First-principles data

r2SCAN+rVV10 gives C₇H₉NO₂ (space group No. 2) an elastic constant C24 of -0.4 GPa, an elastic constant C25 of -0.9 GPa, an elastic constant C26 of 0.1 GPa, an elastic constant C34 of 5.2 GPa, an elastic constant C35 of 3.1 GPa and an elastic constant C36 of -3.1 GPa.

r²SCAN predicts that MgHfZr₂ (space group No. 166) has an interband part of Im ε(ω) at a photon energy of 0.5 eV of 95, an interband part of Im ε(ω) at a photon energy of 0.75 eV of 42, an interband part of Im ε(ω) at a photon energy of 1 eV of 29, an interband part of Im ε(ω) at a photon energy of 1.25 eV of 24, an interband part of Im ε(ω) at a photon energy of 1.5 eV of 23 and an interband part of Im ε(ω) at a photon energy of 2 eV of 25.

r²SCAN gives Ca₃YAl₈ (space group No. 160) (remark: metallic, and in good metals electrons carry most of the heat) a ratio of bulk modulus to shear modulus of 1.31, a longitudinal wave speed cL of 6.91 km s⁻¹, a transverse sound velocity of 4.25 km s⁻¹, an average elastic wave velocity vm of 4.69 km s⁻¹, a Debye temperature θD of 507 K and a minimum phonon thermal conductivity of 1.1 W/(m·K).

In experiments on MnFeCoSi (F-43m), the ordered moment is 2.22 μB (polycrystal, for Mn, 295 K, XMCD sum rules), the ordered moment is 0.72 μB (polycrystal, for Fe, 295 K, XMCD sum rules) and the ordered moment is 0.88 μB (polycrystal, for Co, 295 K, XMCD sum rules). r²SCAN predicts that MnFeCoSi (space group F-43m) has a Mn magnetic moment of 2.45 Bohr magnetons, a Fe magnetic moment of 2.63 Bohr magnetons, a Co magnetic moment of 1.47 Bohr magnetons and a Si magnetic moment of -0.06 Bohr magnetons.

r2SCAN+rVV10 gives C₂H₂N₈O₃Pb (space group No. 15) a DOS effective mass md* of the conduction band of 4.0 m₀, a 300 K effective density of conduction-band states NC of 2e+20 cm^-3, a CB1–CB2 separation of 0.14 eV, a hole mass of 4.6 m₀, a DOS effective mass m*_DOS (holes) of 9.2 m₀ and a valence band effective density of states Nv at 300 K of 7e+20 cm^-3.

r²SCAN gives Ca₂Cu₅Zn₅ (space group No. 47) an orbital-resolved DOS at EF for Ca 3d (eV⁻¹ per Ca atom) of 0.42, an orbital-resolved DOS at EF for Cu 3d (eV⁻¹ per Cu atom) of 0.078 and an orbital-resolved DOS at EF for Zn 3d (eV⁻¹ per Zn atom) of 0.009.

r²SCAN gives WMoNiRu (space group No. 47) an average Bader volume of W of 14.4 Å3, an average Bader volume of Mo of 13.4 Å3, an average Bader volume of Ni of 11.8 Å3 and an average Bader volume of Ru of 15.6 Å3.

r²SCAN predicts that Ba2TaMoO6 (space group Fm-3m) has an avg. spin mag. moment per Mo (own + induced) of 2.83 Bohr magnetons.